First-principles data

crystal & space group & case & measured & theory & volume per atom [Å³/atom] \\
\hline
Pb$_2$Si$_3$CGe$_4$ & R3m & - & - & GGA-PBE & 23.4 \\
TiCr$_3$O$_6$ & R3 & -1% strain applied along the [1$\bar{1}$00] axis & - & GGA-PBEsol & 9.5 \\
MgMn5S3Se3 & P3m1 & - & - & GGA-PBE & 24.3 \\
InGa$_7$Se$_7$S & P3m1 & +1% strain applied along the [11$\bar{2}$0] axis & - & PBE+D3(BJ) & 25.0 \\
MgMn$_6$Ga$_2$Sn$_4$ & P6/mmm & - & - & GGA-PBE & 16.8 \\
cubic CsO4Cl & F-43m & - & volume = 21.01 Å³/atom (diffraction) & PW91 & 20.9 \\
zinc-blende ZnSe & F$\bar{4}$3m & - & volume = 22.76 Å³/atom (diffraction) & r²SCAN+D3(BJ)-ATM+SOC & 22.5 \\
In$_3$Ga$_2$AlN$_6$ & P3m1 & -3% strain applied along the [11$\bar{2}$0] axis & - & GGA-PBEsol & 13.1 \\
WCu & R$\bar{3}$m & under biaxial strain of -1.5% in the (0001) plane & - & EAM (force field) & 14.8 \\
YInN2 & I41/amd & - & - & DFT-LDA & 13.2 \\
In3GaBi4 & Cm & - & - & GGA-PBE & 38.5 \\
AuHgPb$_8$ & C222 & under biaxial strain of +1.5% in the (010) plane & - & MACE-MPA-0 (machine-learned potential) & 31.4 \\
zinc-blende AlP & F$\bar{4}$3m & - & - & GFN1-xTB (tight binding) & 21.5 \\
NaYPb$_2$O$_6$ & P4/mmm & P = 4 GPa & - & GGA-PBEsol & 14.1 \\
ordered CdS$_{0.25}$Se$_{0.75}$ & Pmmm & - & - & GGA-PBE & 23.0 \\
TiSi2O6 & C222 & -2% biaxial strain in the (001) plane & - & rigid-ion Morse (force field) & 15.3 \\